Calculated properties

crystal	symmetry	system	theory	mean atomic volume [Å^3/atom]	lab value
Al<sub>2</sub>CO	#33	-	r²SCAN	11.1	-
MgSiN<sub>2</sub>	#166	-	r²SCAN	8.4	-
Al<sub>2</sub>CS	#122	-	r2SCAN+rVV10	15.1	-
NiSi	#129	-	r²SCAN	11.4	NiSi (Pnma): volume = 12.09 Å³/atom (diffraction)
Ag16PbMg7Ge8Se32	P-4	-	HSEsol	25.4	-
Hf2ZrTi2Os5Ir5Al5	C2	-	r²SCAN	14.9	-
MgWO<sub>4</sub>	#12	-	r²SCAN	13.4	MgWO4 (P2/c): volume = 10.98 Å³/atom (diffraction)
LaAg<sub>2</sub>AlS<sub>4</sub>	#23	-	HSE06	21.8	-
SrNb3Cl3F6	C2/m	-	r²SCAN	19.0	-
Mg<sub>11</sub>InSe<sub>8</sub>S<sub>4</sub>	#1	no spin	HSEsol	25.0	-
EuTiO3	I4/mcm	-	r²SCAN	11.8	EuTiO3 (Pm-3m): volume = 11.91 Å³/atom (diffraction)
NiPt<sub>3</sub>Si<sub>4</sub>	#6	-	PBEsol	14.1	-